Calculated properties

formula, space group, method, remark, result, measured
MoSb2O6(SO4)2, R-3, HSE06 hybrid DFT, -, theoretical least direct gap 3.73 eV; theoretical band gap with spin-orbit coupling 3.50 eV, -
LiCuHf2N2Se2, P2/m, HSE06 hybrid DFT, -, theoretical least direct gap 2.27 eV; theoretical band gap with spin-orbit coupling 1.38 eV; density 8.40 g/cm³; energy above competing phases 87 meV/atom, -
Sr2Pb6La4V5S22, P-1, HSE06 hybrid DFT, -, theoretical least direct gap 0.79 eV, -
Lu2Ge2O7 (lutetium pyrogermanate), C2/m, HSE06 hybrid DFT, -, theoretical least direct gap 5.75 eV, -
CdTi4(AsO4)6, R-3, HSE06 hybrid DFT, -, theoretical least direct gap 4.83 eV, -
orthorhombic perovskite KHgF3, -, HSE06 hybrid DFT, -, theoretical least direct gap 2.83 eV; theoretical band gap with spin-orbit coupling 2.71 eV, -
BaTeI, Immm, HSE06 hybrid DFT, -, theoretical least direct gap 1.84 eV, -
Sr3Sc2N4, Pnna, HSE06 hybrid DFT, -, theoretical least direct gap 2.79 eV; theoretical band gap with spin-orbit coupling 2.72 eV, -
K-Ba-Pt-Bi compound KBaPtBi, Ama2, HSE06 hybrid DFT, -, theoretical least direct gap 0.90 eV; theoretical band gap with spin-orbit coupling 0.69 eV, -
NaCu2VO4, C2/c, HSE06 hybrid DFT, -, theoretical least direct gap 2.47 eV, -
BeAl2SiAs4, I-42m, r2SCAN meta-GGA, -, theoretical least direct gap 1.51 eV, -
LiCuCdSiSe4, I-4, HSE06 hybrid DFT, -, theoretical least direct gap 2.45 eV; theoretical band gap with spin-orbit coupling 2.36 eV, -
indium aluminum antimonide InAlSb2, Pna21, HSE06 hybrid DFT, -, theoretical least direct gap 1.23 eV; theoretical band gap with spin-orbit coupling 0.98 eV, -
lead aluminum oxide Pb4Al6O13, I-43m, HSE06 hybrid DFT, -, theoretical least direct gap 3.72 eV, -
V3O7, C2/c, HSE06 hybrid DFT, -, theoretical least direct gap 1.87 eV, -
CuInSi2As4, I-4, HSE06 hybrid DFT, -, theoretical least direct gap 1.44 eV; theoretical band gap with spin-orbit coupling 1.31 eV, -
K2TeO3 (potassium tellurite), P-3, HSE06 hybrid DFT, -, theoretical least direct gap 4.98 eV; theoretical band gap with spin-orbit coupling 4.73 eV, -
BN (boron nitride), F-43m, HSE06 hybrid DFT, -, theoretical least direct gap 10.62 eV, "BN (hexagonal (layered), P63/mmc): smallest direct gap = 6.42 eV (film, 300 K, photocurrent excitation spectroscopy)"
cesium magnesium hydride CsMgH3, Pmmn, HSE06 hybrid DFT, -, theoretical least direct gap 4.08 eV, -
WTeSe, P63mc, HSE06 hybrid DFT, -, theoretical least direct gap 1.71 eV, -
SmScS3, Pnma, HSE06 hybrid DFT, 4f levels left out, theoretical least direct gap 2.92 eV, -
tantalum vanadium sulfide TaV4S8, Cm, HSE06 hybrid DFT, -, theoretical least direct gap 1.10 eV, -
trirutile-type magnesium tantalate, -, HSE06 hybrid DFT, -, theoretical least direct gap 4.50 eV; density 7.82 g/cm³; energy above competing phases -37 meV/atom, "optical gap = 4.28 eV (at an unstated temperature, from the absorption edge in transmission, on a single crystal)"
LiSr2OsO6, I4/m, HSE06 hybrid DFT, -, theoretical least direct gap 0.29 eV, -
Cd2Nb2O7 (cadmium pyroniobate), I-42d, HSE06 hybrid DFT, -, theoretical least direct gap 3.97 eV, -
thallium lead chloride TlPb2Cl5, P21/c, HSE06 hybrid DFT, -, theoretical least direct gap 4.19 eV; theoretical band gap with spin-orbit coupling 3.68 eV, -
rubidium silver vanadium selenide Rb2AgVSe4, Fddd, HSE06 hybrid DFT, -, theoretical least direct gap 2.10 eV; theoretical band gap with spin-orbit coupling 1.96 eV, -
CaTe (calcium telluride), P63/mmc, HSE06 hybrid DFT, -, theoretical least direct gap 2.85 eV; theoretical band gap with spin-orbit coupling 2.12 eV, CaTe (Fm-3m): optical gap = 4.1 eV
lithium zinc tin telluride Li2ZnSnTe4, I-4, HSE06 hybrid DFT, -, theoretical least direct gap 2.01 eV, -
Be2SiC2, P-4m2, r²SCAN+rVV10, -, theoretical least direct gap 1.25 eV, -
magnesium cadmium beryllium sulfide MgCd2BeS4, Pmn21, HSE06 hybrid DFT, -, theoretical least direct gap 3.26 eV; theoretical band gap with spin-orbit coupling 3.26 eV; density 3.73 g/cm³; energy above competing phases 37 meV/atom, -
cadmium beryllium selenide CdBe3Se4, Pmn21, HSE06 hybrid DFT, -, theoretical least direct gap 3.59 eV, -